DFT results

PBEsol run on ordered Cd0.5Hg0.5S in P-4m2 finished: lattice parameter along the a axis = 4.151 Å, unit cell dimension c = 5.841 Å, crystal density = 6.223 g/cm3, average nearest-neighbour interatomic distance = 2.532 Å, minimum first-shell coordination distance d_min of Cd = 2.527 Å, maximum distance from Cd to its first-shell neighbors = 2.527 Å
r2SCAN run on Sn2Sb2Se5 in Cm, -1% uniaxial strain along [100] finished: lattice parameter along the a axis = 13.09 Å, b = 5.867 Å, unit cell dimension c = 9.320 Å, crystal density = 5.639 g/cm3, average nearest-neighbour interatomic distance = 2.738 Å, minimum first-shell coordination distance d_min of Se = 2.668 Å
PBE run on Ti3Rh3Co2 in Pbam finished: lattice parameter along the a axis = 5.311 Å, b = 10.26 Å, unit cell dimension c = 4.029 Å
LDA run on CoAuAl3 in P3m1 finished: lattice parameter along the a axis = 4.092 Å, unit cell dimension c = 5.076 Å, crystal density = 7.600 g/cm3, average nearest-neighbour interatomic distance = 2.446 Å
r2SCAN run on Nb3HfO8 in Cmmm finished: lattice parameter along the a axis = 6.829 Å, b = 6.963 Å, unit cell dimension c = 6.083 Å, crystal density = 6.718 g/cm3, average nearest-neighbour interatomic distance = 2.032 Å
rev-vdW-DF2 run on ScGe2SbTe5 in P3m1 finished: lattice parameter along the a axis = 4.216 Å, unit cell dimension c = 17.03 Å, crystal density = 6.018 g/cm3, average nearest-neighbour interatomic distance = 2.930 Å
PBE run on SrAl4 in I4/mmm finished: lattice parameter along the a axis = 4.456 Å, unit cell dimension c = 11.26 Å, crystal density = 2.904 g/cm3, average nearest-neighbour interatomic distance = 2.805 Å, minimum first-shell coordination distance d_min of Al = 2.617 Å, maximum distance from Al to its first-shell neighbors = 2.690 Å [lab value: a = 4.489, c = 11.276 Å (single crystal, 293 K, single-crystal X-ray diffraction), density = 2.948 g/cm³ (X-ray density)]
PBE run on HfTiGe2Si2 in F222, under biaxial strain of -1.6% in the (010) plane finished: lattice parameter along the a axis = 4.966 Å, b = 8.692 Å, unit cell dimension c = 8.769 Å, crystal density = 7.507 g/cm3, average nearest-neighbour interatomic distance = 2.611 Å, minimum first-shell coordination distance d_min of Ti = 2.627 Å